We ran PET-OMat-S (machine-learned potential) on Mn2STe (R-3m) (uniaxial strain ∥ [0001]: +1.2%) and found that its V/N is 19.2 Å³/atom.
We ran GFN1-xTB (tight binding) on TiS2 (Fm-3m) and found that its V/N is 17.1 Å³/atom. Experiment gives TiS2 (C2/m) a volume of 39.12 Å³/atom (diffraction).
We ran PBEsol on LiFe2ZnAs2 (Pmma) ((001) biaxial strain, ε = +1%) and found that its V/N is 14.1 Å³/atom.
We ran MEAM (force field) on CoAl3 (P4/mmm) ((001) biaxial strain, ε = +2.4%) and found that its V/N is 14.4 Å³/atom.